Simulation summary

When VTiNbS6 (space group R3) (on the lattice of VHfNbS6) is calculated with rev-vdW-DF2, the net magnetic moment is 0.18 μB per atom.
When CoCu3Pt4 (space group P4/mmm) is calculated with N12, the net magnetic moment is 0.31 μB per atom.
When Fe6InSb (space group P4/mmm) (+2.4% biaxial strain in the (001) plane) is calculated with PBEsol, the net magnetic moment is 1.68 μB per atom.
We ran optB86b-vdW on Fe$_5$Si (iron silicide) (space group C2/m) (FM) and found that its net magnetic moment is 1.72 μB per atom.
We ran LDA on Co$_4$Cu$_3$ intermetallic (space group I4/mmm) and found that its net magnetic moment is 0.83 μB per atom.
When CaCoNi$_3$O$_8$ (calcium cobalt nickel oxide) (space group R$\bar{3}$m) is calculated with HSE06, the net magnetic moment is 0.08 μB per atom.
We ran BEEF-vdW on manganese monogermanide (space group P6/mmm) and found that its net magnetic moment is 0.99 μB per atom. Experiment gives MnGe (cubic B20 (FeSi type), P213) a saturation moment per atom of 1 μB (ceramic, high-field magnetisation).
When Co2AgNi5 (space group P2) (+0.75% biaxial strain in the (001) plane) is calculated with WC, the net magnetic moment is 0.80 μB per atom.
We ran r2SCAN on Fe$_8$Pt$_6$CoPd intermetallic (space group P$\bar{1}$) (at a pressure of 10 GPa) and found that its net magnetic moment is 1.85 μB per atom.
When VWSSe$_2$Te (space group P3m1) (keeping the WMoSSe$_2$Te lattice) is calculated with r2SCAN+rVV10, the net magnetic moment is 0.17 μB per atom.
When Ba2MnZnO2SeS (space group P3m1) (spins ferromagnetic) is calculated with r2SCAN, the net magnetic moment is 0.62 μB per atom.
We ran LDA on MnFe$_5$Al$_6$ intermetallic (space group P4/mmm) (+1.12% shear, axes [110] and [001]) and found that its net magnetic moment is 0.40 μB per atom.
We ran PBEsol on Pt5Ni (space group P4/mmm) (spins alternating (001) planes) (remark: doubtful) and found that its net magnetic moment is 0.00 μB per atom.
We ran PBEsol on ScBi3Ru2O9 (space group C2/m) (at 5 GPa) and found that its net magnetic moment is 0.12 μB per atom.
We ran HSE06 on CoNi2Cu3Al6 (space group Pm) and found that its net magnetic moment is 0.09 μB per atom.
We ran r2SCAN on PuRh$_2$Si$_2$ (plutonium rhodium silicide) (space group I4/mmm) (biaxially strained by +2% in the (100) plane) (remark: not the ground state) and found that its net magnetic moment is 1.10 μB per atom.
When AlB2-type plutonium diboride ([0001] axis strained uniaxially by +1%) is calculated with r2SCAN (remark: not the ground state), the net magnetic moment is 1.48 μB per atom.
When MgFeSn$_2$O$_6$ (magnesium iron tin oxide) (space group R3) is calculated with MS0, the net magnetic moment is 0.40 μB per atom.
When NbCoNiAl (space group F-43m) is calculated with MS-B86bl (remark: doubtful), the net magnetic moment is 0.36 μB per atom.
We ran r2SCAN on RbDyO$_2$ (rubidium dysprosium oxide) (space group R$\bar{3}$m) and found that its net magnetic moment is 1.25 μB per atom.
When Hf$_3$VS$_4$Te$_4$ (space group P3m1) is calculated with r2SCAN+rVV10, the net magnetic moment is 0.10 μB per atom.
We ran PBEsol on NiBa$_2$O$_3$F (space group P4/nmm) and found that its net magnetic moment is 0.13 μB per atom.
When Ta2FeCu (space group P4/mmm) (on the lattice of Hf2FeCu) is calculated with r2SCAN, the net magnetic moment is 0.31 μB per atom.
When ScIrCoSn intermetallic (space group F$\bar{4}$3m) is calculated with r2SCAN, the net magnetic moment is 0.27 μB per atom.